DFT results

Within SevenNet-0 (machine-learned potential), MgCu2-type ZrFe₂ is found to have a volume of 14.6 Å³ per atom. As measured, it has a volume of 14.83 Å³/atom (diffraction).

Within DFT (PBEsol), vesignieite (BaH₂Cu₃V₂O₁₀) [No. 12] (biaxial ε_∥ = +2%, (010) plane) is found to have a calculated band gap of 0.00 eV.

Within r2SCAN meta-GGA, GeSiO₄ [No. 9] (in the unit cell of SnSiO₄) is found to have a mean distance to the nearest neighbour of 1.635 Å and a mean distance from the Ge site to its 4 nearest neighbours of 1.738 Å.

ZnCdGaAl₃O₈ [No. 160] (biaxial ε_∥ = +0.75%, (0001) plane) was studied in DFT (PBEsol), where its calculated band gap equals 2.81 eV.

Within DFT (PBE), SnVS3Se [P3m1] is found to have a density of states within about 0.2 eV of the Fermi level of 0.539 states/eV per atom, a spin polarisation near the Fermi level of -33.68 % and a largest spin moment on one atom of 0.327 μB.

Within r2SCAN meta-GGA, TaNbCN [No. 156] (uniaxial strain ∥ [0001]: -2.4%) is found to have a calculated band gap of 0.00 eV.

Within DFT-LDA, chalcopyrite copper aluminum disulfide (uniaxial strain ∥ [001]: +1%) is found to have an energy relative to the unstrained cell of 0.353 meV/atom and a uniaxial stress, positive in tension of 0.639 GPa.

Within DFT (PBEsol), SnSiO₄ [No. 5] ([010] axis strained by +1.5%, remaining dimensions unchanged) is found to have a mean electron effective mass of 0.64 electron masses.

Within DFT (PBE), Li₂MgSb₂O₇ [No. 139] (at p = 12 GPa) is found to have a lattice constant a of 3.875 Å, a lattice constant c of 16.85 Å, a density of 5.166 g/cm³, a mean distance to the nearest neighbour of 1.989 Å, a shortest distance from O to its first shell of neighbours of 1.904 Å and a longest distance from O to its first shell of neighbours of 1.974 Å.

Within Stillinger-Weber (force field), a two-dimensional structure of WTeS is found to have a lowest optical phonon at the zone centre (negative if imaginary) of 94.05 cm⁻¹.

Within DFT (PBE), cubic cesium lead bromide is found to have a bulk modulus of 19 GPa. Experiment gives CsPbBr3 (orthorhombic perovskite, Pnma) a bulk modulus of 17.5 GPa (300 K, high-pressure synchrotron powder XRD).

Hf₂ZrNb₂N₅ (hafnium zirconium niobium nitride) [No. 107] was studied in r2SCAN meta-GGA (remark: doubtful: it includes the strain energy of another functional's geometry), where its formation energy equals -1.63 eV per atom.

Ca₂ScNbO₆ (calcium scandium niobium oxide) [No. 123] (in the unit cell of Sr₂ScNbO₆) was studied in HSE06 hybrid DFT, where its calculated smallest direct gap equals 2.823 eV.

SnSi₃CGe₃ [No. 8] (biaxial ε_∥ = -1.5%, (001) plane) was studied in PET-MAD-S 1.6 (machine-learned potential), where its volume equals 19.3 Å³ per atom.

Within DFT-LDA, cotunnite (lead chloride) [No. 62] is found to have a calculated smallest direct gap of 3.729 eV. Measurements on it find a band gap of 4.86 eV (orthorhombic, 5 K, from n=1 and n=2 excitons, assumed hydrogenic, exciton series).

GeSiCSn [No. 8] (at p = 5 GPa) was studied in r2SCAN meta-GGA, where its volume equals 17.1 Å³ per atom.

BaCd₂P₂ (barium cadmium phosphide) [No. 164] was studied in GW (G₀W₀@PBE), where its calculated band gap equals 1.14 eV. In the lab, BaCd2P2 (P-3m1) shows a band gap of 1.46 eV (powder, photoluminescence).

intermetallic IrRh [No. 123] (biaxial ε_∥ = -2.25%, (001) plane) was studied in r2SCAN meta-GGA (remark: without LO-TO splitting), where its highest zone-center phonon frequency equals 219 cm⁻¹.

GeBi₂SeTe₃ [No. 44] was studied in DFT (PBE), where its volume equals 34.4 Å³ per atom.

AlBP₂ [No. 156] (biaxial ε_∥ = +2%, (0001) plane) was studied in r2SCAN meta-GGA, where its strain normal to the (0001) plane equals -0.553 %.

MoOSe [No. 198] was studied in SevenNet-l3i5 (machine-learned potential) (remark: without LO-TO splitting), where its highest zone-center phonon frequency equals 303 cm⁻¹.

Within DFT (PBE), W₆ZnSiSe₆ [No. 174] (uniaxial strain ∥ [0001]: +2.25%) is found to have a lattice constant a of 8.231 Å, a lattice constant c of 4.699 Å, a density of 10.06 g/cm³, a mean distance to the nearest neighbour of 2.659 Å, a shortest distance from W to its first shell of neighbours of 2.587 Å and a longest distance from W to its first shell of neighbours of 2.827 Å.

BaFCl [No. 216] (in the unit cell of SrFCl) was studied in revTPSS, where its calculated smallest direct gap equals 6.932 eV.

Within DFT (PBEsol), BaAl₂HfO₆ (barium aluminum hafnium oxide) [No. 121] is found to have a volume of 10.7 Å³ per atom.